## MnGeO3 (C2/c)
DFT-HSE06 results
HSE06 BTE mean free path Λ50 at 50% thermal conductivity accumulation at 300 K: 31.4 nm
Γ_4ph/Γ_total of heat-carrying modes (300 K, BTE, HSE06): 9.4 %

## Ag2HgGeTe2S2 (C2)
DFT-HSE06 results
calculated band gap: 1.05 eV

## CuGa3As2Te2 (P-4m2)
r²SCAN+rVV10 results
r2SCAN Boltzmann-transport lattice thermal conductivity κl along the best-conducting direction at 300 K: 15.66 W m⁻¹ K⁻¹

## Cs2PaF6 (Cmcm)
DFT-r2SCAN results
crystallographic density Dx: 5.62 g/cm3
decomposition energy (negative if stable): -21 meV/atom
cohesive energy: 5.15 eV per atom

## (021)-oriented Na2PdS2 surface (Cmc2_1)
r²SCAN+rVV10 results
surface energy γ: 0.55 J/m2

## MgNiSiO4 (Pnma)
r²SCAN+U results
remark: without LO-TO splitting
highest-frequency Γ mode without LO–TO splitting: 981 1/cm

## CdAs2 (Pna2_1)
r²SCAN+rVV10 results
ΔHf: -0.11 eV per atom
expt.: CdAs2 (I4122): formation enthalpy = -23.4 kJ/mol (emf of a molten-salt cell)

## Sc3CrO6 (R-3)
r²SCAN+U results
crystallographic density Dx: 4.14 g/cm3
decomposition energy (negative if stable): -7 meV/atom

## Li8Pb3 (R-3m)
r²SCAN+rVV10 results
bandwidth of hyperbolic dispersion: 0.00 eV
C*: 21
lightness index L*: 65
a* (redness/greenness): 16
b* (yellowness/blueness): -14
minimum principal-axis plasma energy ħω_p,min: 2.84 eV

## chalcopyrite CuAlS2 (I-42d)
strained cells' levels (r²SCAN, without spin-orbit coupling) results
valence-band deformation potential: 0.4 eV

## Ba3CdO4 (R-3c)
DFT-r2SCAN results
magnetic moment: 0.00 Bohr magnetons per atom

## Bi2Ga4O9 (Pbam)
G0W0 with the Bethe-Salpeter equation (from r²SCAN) results
calculated Eg^opt (G0W0+BSE): 4.42 eV
lowest direct excitonic transition energy from G₀W₀ and the Bethe–Salpeter equation: 4.43 eV
calculated excitonic binding energy entering the optical bandgap: 0.40 eV
expt.: band gap = 2.75 eV (powder)

## In2Sb2C4N2H16S7 (C2/c)
the Bethe-Salpeter equation (on r²SCAN's bands) results
S1 exciton binding energy (BSE): 0.717 eV
singlet–triplet exchange splitting of the lowest exciton: 462.2 meV
f_osc (first bright exciton, optimal polarization): 1.3 per nm³
total oscillator strength f_tot of the first bright exciton: 0.43 per nm³
splitting between the lowest singlet and the first non-dark singlet: 4 meV
energy offset ΔE of the lowest optically bright exciton from the lowest singlet state: 4 meV

## Ca3AlN3 (P2_1/c)
Boltzmann equation in r²SCAN results
wave-like tunneling fraction of the lattice thermal conductivity at 300 K from the Boltzmann transport equation with r2SCAN: 21.11 %
lattice thermal conductivity anisotropy ratio κ_max/κ_min at 300 K (BTE, r2SCAN): 1.09
lattice thermal conductivity along the least conductive direction at 300 K (BTE, r2SCAN): 3.23 W m⁻¹ K⁻¹
average phonon linewidth-to-frequency ratio at 300 K from the Boltzmann transport equation with r2SCAN: 2.50 %
mean phonon thermal conductivity at 300 K calculated with the r2SCAN functional: 3.32 W m⁻¹ K⁻¹

## HgP2 (P-3m1)
QSGW with the vertex results
QP energy gap at the vertex-corrected QSGW level: 0.81 eV
minimum direct band gap from QSGW with vertex corrections: 1.13 eV

## SrBi2O4 (C2/m)
DFT-r2SCAN results
optical dielectric constant calculated with r2SCAN: 4.65

## (100)-oriented SrMg2Ga2N4 surface (P4/m)
DFT-r2SCAN results
surface energy γ: 1.41 J/m2

## pyrochlore Mn2In2O7
Boltzmann equation in r²SCAN results
wave-like tunneling fraction of the lattice thermal conductivity at 300 K from the Boltzmann transport equation with r2SCAN: 27.26 %
average phonon linewidth-to-frequency ratio at 300 K from the Boltzmann transport equation with r2SCAN: 4.79 %

## wurtzite-stannite Cu2MgSiSe4
DFT-r2SCAN results
G-modulus: 26 GPa
Young's modulus of elasticity: 68 GPa

## Sr2NbO4 (I4/mmm)
DFT-r2SCAN results
magnetic moment: 0.00 Bohr magnetons per atom

## LiNiCoF6 (P4_2nm)
PBEsol+U, on the structure from r²SCAN+U results
high-frequency dielectric constant: 3.05

## Y2AlGe2Si (Pnma), (102) surface
DFT-r2SCAN results
surface energy γ: 0.99 J/m2

## LuCu4In (P6_3mc)
DFT-r2SCAN results
ΔHf: -0.29 eV per atom

## Mg4ZnTe5 (R3m)
r²SCAN+rVV10 results
r2SCAN Boltzmann-transport lattice thermal conductivity κl along the best-conducting direction at 300 K: 9.09 W m⁻¹ K⁻¹